Calculated properties

Within PET-OMAD-S (machine-learned potential), Na$_2$InBS$_4$ (space group I$\bar{4}$, #82) is found to have a C44 of 22.89 GPa, a Poisson's ratio (Voigt–Reuss–Hill average) of 0.356, a longitudinal sound velocity v$_l$ (polycrystalline) of 4.393 km/s, a polycrystalline shear wave velocity of 2.077 km/s and a Debye temperature from elastic constants of 251.4 K. PtVMoTe$_6$ (space group Cm, #8) was studied in rev-vdW-DF2, where its electronic density of states near the Fermi level (within about 0.2 eV) equals 0.356 states/eV per atom. Be$_4$MgTe$_5$ (space group I$\bar{4}$m2, #119) was studied in PET-OMat-S+D3(BJ) (machine-learned potential), where its incompressibility equals 54 GPa. Within TASK, Nb2WMo (space group P4/mmm) is found to have an electronic density of states near the Fermi level (within about 0.2 eV) of 0.556 states/eV per atom and a mean magnitude of the group velocity on the Fermi surface of 7.921 10⁵ m/s. V$_3$Te$_2$Se$_4$ (space group Cm, #8) (+2% uniaxial deformation along [010], cell otherwise fixed) was studied in r2SCAN+D3(BJ), where its electronic density of states near the Fermi level (within about 0.2 eV) equals 0.483 states/eV per atom, its energy relative to the unstrained structure equals 2.740 meV per atom and its uniaxial stress σ (positive in tension) equals 2.322 GPa. HfFeGa$_2$ (space group Cmcm, #63) was studied in HSE06, where its electronic density of states near the Fermi level (within about 0.2 eV) equals 0.280 states/eV per atom, its spin polarization ratio near the Fermi energy equals 13.97 % and its maximum local spin moment equals 2.770 Bohr magnetons. Within PET-OMAD-S+D3(BJ) (machine-learned potential), Al$_2$SeS (space group P2$_1$/m, #11) (remark: without LO-TO splitting) is found to have a highest phonon wavenumber at q = 0 (without LO–TO splitting) of 475 cm^-1. Within PET-OMat-S (machine-learned potential), CrMn2Pd (space group Fm-3m) (remark: doubtful: the cell is unstable against strain in DFT) is found to have an incompressibility of 130 GPa. Within PBEsol, Cu$_7$Ge (space group Fm$\bar{3}$m, #225) is found to have a V/N of 12 Å³/atom. Within HSE06+D3, C$_4$H$_8$I$_4$Sn (space group P$\bar{4}$2$_1$c, #114) (biaxially strained by +1% in the (110) plane) is found to have a lattice constant a of 9.530 Å, a lattice constant c of 7.466 Å, a ρ$_{calc}$ of 3.343 g cm⁻³, an average nearest-neighbor distance ⟨d$_{NN}$⟩ of 1.396 Å, a minimum first-shell distance around H of 1.087 Å and a largest H–ligand distance in the first coordination shell of 1.088 Å. When unstrained C4H8I4Sn (P-421c) is measured, a = 9.402, c = 7.405 Å (298 K, diffraction). Pt$_6$AgAu (space group P4/mmm, #123) ((001) in-plane biaxial strain of +3%, no out-of-plane cell relaxation) was studied in WC, where its electronic density of states near the Fermi level (within about 0.2 eV) equals 1.012 states/eV per atom. Within LDA, germanium(IV) sulfide (space group I$\bar{4}$2d, #122) ((100) in-plane biaxial strain of +2%, no out-of-plane cell relaxation) is found to have an energy relative to the unstrained structure of 4.514 meV per atom and a ⟨σ$_∥$⟩ (tension positive) of 1.587 GPa. Within r2SCAN, Ca$_2$Au$_2$Cu$_3$ (space group C2/m, #12) (uniaxially strained by +1.2% along [001]) is found to have a V/N of 19 Å³/atom. Within r2SCAN+SOC, Ta$_5$Ag (space group C2/m, #12) is found to have an electronic density of states near the Fermi level (within about 0.2 eV) of 0.806 states/eV per atom. Sc$_2$GeO$_5$ (space group C2/c, #15) (uniaxially strained by +2% along [010]) was studied in r2SCAN, where its energy relative to the unstrained structure equals 2.937 meV per atom and its uniaxial stress σ (positive in tension) equals 3.721 GPa. K2SBr3Cl3 (space group Fmm2) was studied in HSE06, where its energy at which optical absorption first reaches 10 per micrometre equals 2.862 eV, its spectral reflectance at 589 nm equals 16.71 %, its n(589 nm) equals 2.383, its extinction coefficient k at 589 nm equals 0.000, its n(193 nm) equals 0.615 and its extinction coefficient k at 193 nm equals 0.845. Within r2SCAN, fergusonite LuNbO4 (space group C2/c) is found to have a polycrystalline shear wave velocity of 2.901 km/s and a Debye temperature from elastic constants of 424.3 K. Te$_2$O$_2$SeS (space group Pm, #6) (biaxially strained by +1% in the (001) plane) was studied in CAM-B3LYP, where its energy at which optical absorption first reaches 10 per micrometre equals 5.332 eV, its spectral reflectance at 589 nm equals 19.19 %, its n(589 nm) equals 2.559, its extinction coefficient k at 589 nm equals 0.000, its n(193 nm) equals 4.052 and its extinction coefficient k at 193 nm equals 1.990. Within PET-OMAD-S (machine-learned potential), Pb$_4$SnSTe$_4$ (space group R$\bar{3}$m, #166) is found to have a Hill shear modulus of 20.71 GPa, a polycrystalline Young's modulus (Hill) of 53.39 GPa, a C11 of 69.29 GPa, a C12 of 21.45 GPa, a C13 of 35.96 GPa and a C33 of 54.32 GPa. Ni$_2$SnSb (space group P$\bar{6}$m2, #187) was studied in OFR2, where its enthalpy of formation equals -0.3 eV atom⁻¹. zirconium triselenide (space group P2$_1$/m, #11) was studied in HSE06+D3, where its V/N equals 24 Å³/atom. As measured, it has a volume of 23.74 Å³/atom (diffraction). Within LDA, Sr$_6$AlGaO$_2$ (space group P4/mmm, #123) (P4/mmm ordering, 67% unlike pairs) (remark: doubtful: it includes the strain energy of another functional's geometry) is found to have a relative energy E$_{rel}$ (reference: Fm$\bar{3}$m ordering) of -0.300 meV per atom. MnCo$_3$Pd (space group Imm2, #44) was studied in MACE-MPA-0 (machine-learned potential), where its Hill shear modulus equals 59.17 GPa, its polycrystalline Young's modulus (Hill) equals 153.2 GPa, its Poisson's ratio (Voigt–Reuss–Hill average) equals 0.295, its longitudinal sound velocity v$_l$ (polycrystalline) equals 4.724 km/s, its polycrystalline shear wave velocity equals 2.548 km/s and its Debye temperature from elastic constants equals 366.6 K. zinc selenogallate (space group R3m, #160) was studied in rev-vdW-DF2, where its enthalpy of formation equals -0.5 eV atom⁻¹. C$_{10}$H$_4$As$_2$S$_2$ (space group P2$_1$/c, #14) was studied in SOGGA, where its electronic density of states near the Fermi level (within about 0.4 eV) equals 0.107 states/eV per atom. Within PBEsol, CsNaMg$_2$P$_2$ (space group P4mm, #99) is found to have an incompressibility of 24 GPa. Within LDA, CrMoPt$_6$ (space group P$\bar{6}$m2, #187) (remark: doubtful: it includes the strain energy of another functional's geometry) is found to have an enthalpy of formation of -0.2 eV atom⁻¹. Within TM, ZrHfSi (space group I4/mmm, #139) is found to have a computed E$_{gap}$ of 0.0 eV. Within OFR2, Ti$_3$TaCo$_4$Al$_4$ (space group Pmm2, #25) (biaxially strained by +1% in the (001) plane) is found to have an electronic density of states near the Fermi level (within about 0.4 eV) of 1.010 states/eV per atom. Sn$_5$HgSe$_6$ (space group C2/m, #12) was studied in AM05, where its electronic density of states near the Fermi level (within about 0.4 eV) equals 0.309 states/eV per atom. BaMg$_2$Si$_2$O$_7$ (space group C2/c, #15) (uniaxially strained by -2% along [100]) was studied in r2SCAN (remark: doubtful), where its directional harmonic mean hole mass ⟨1/m$_h$*⟩⁻¹ equals 5.516 mₑ. SiGe (space group P3m1) was studied in r2SCAN+rVV10, where its V/N equals 21 Å³/atom.